Within DFT (PBE), ClH2Li2P (No. 6) is found to have a ΔEf of -0.64 eV/atom. O3-CoLiO2 was studied in DFT-LDA, where its calculated Eg^dir equals 1.001 eV. c-AsB was studied in DFT (PBE), where its volume equals 14.0 Å³/atom. Experimentally, it has a volume of 13.63 Å³/atom (diffraction). Within DFT-LDA, PtSiW (No. 62) is found to have a density of electronic states g(E) within roughly 0.4 eV on either side of the Fermi level of 0.579 states/eV per atom. Within DFT (PBE), AlGaIn2O6 (No. 8) (remark: doubtful: it includes the strain energy of another functional's geometry) is found to have a ΔEf of -1.82 eV/atom. AgZnF3 (Cmcm) (at 16 GPa) was studied in PW91, where its volume equals 11.1 Å³/atom. As measured, AgZnF3 (Pm-3m) at ambient pressure has a volume of 11.77 Å³/atom (diffraction). Hg (No. 191) (-1.6% [0001] uniaxial strain) was studied in DFT (PBE), where its volume equals 29.2 Å³/atom. As measured, unstrained Hg (P21/c) has a volume of 45.13 Å³/atom (diffraction). CoPdSi2 (No. 11) was studied in SevenNet-l3i5 (machine-learned potential), where its volume equals 13.4 Å³/atom. Within DFT (PBEsol), GaN (at p = 3 GPa) is found to have a volume of 11.7 Å³/atom. Experimentally, GaN (P63mc) at ambient pressure has a volume of 11.52 Å³/atom (diffraction). Within PBE+D3(BJ), GeN2Si (No. 160) is found to have a static relative permittivity of 10.2. Within PET-OMat-S (machine-learned potential), As2HfMg (No. 122) is found to have a lowest zone-center optical phonon frequency (negative if imaginary) of 64.46 cm⁻¹. In4Ni3Pt (No. 146) was studied in DFT-LDA, where its density of electronic states g(E) within roughly 0.2 eV on either side of the Fermi level equals 0.419 states/eV per atom.